DFT results

At the PET-MAD-S 1.6 (machine-learned potential) level, AgCsO [No. 139] (-2% (001) biaxial strain) (remark: without LO-TO splitting) shows a maximum zone-center phonon frequency (no LO-TO splitting) of 503 cm-1.

At the PBEsol level, SrBiO2I [Cmcm] (remark: without LO-TO splitting) shows a maximum zone-center phonon frequency (no LO-TO splitting) of 522 cm-1.

At the vdW-DF-C09 level, Na4AsBr [I4/mmm] (-3% biaxial strain in the (001) plane, other dimensions held) (remark: without LO-TO splitting) shows a maximum zone-center phonon frequency (no LO-TO splitting) of 255 cm-1.

At the PBE level, KCuCl2 [P4/mmm] (on the lattice of AgCuCl2) (remark: without LO-TO splitting) shows a maximum zone-center phonon frequency (no LO-TO splitting) of 364 cm-1.

According to PBEsol, InN ((10-10) biaxial strain, ε_∥ = +3%, ε_⊥ = 0) (remark: without LO-TO splitting) has a maximum zone-center phonon frequency (no LO-TO splitting) of 515 cm-1. As measured, InN (F-43m) has a highest zone-centre phonon of 457 cm⁻¹ (film, Raman scattering).

At the MACE-MPA-0 (machine-learned potential) level, AuLi2P [No. 194] (-1.2% (0001) biaxial strain) (remark: without LO-TO splitting) shows a maximum zone-center phonon frequency (no LO-TO splitting) of 383 cm-1.

According to MACE-MPA-0 (machine-learned potential), Co6Ga2Mn3Si [No. 164] (remark: without LO-TO splitting) has a maximum zone-center phonon frequency (no LO-TO splitting) of 314 cm-1.

At the PBE level, CsORb [No. 216] (remark: without LO-TO splitting) shows a maximum zone-center phonon frequency (no LO-TO splitting) of 142 cm-1.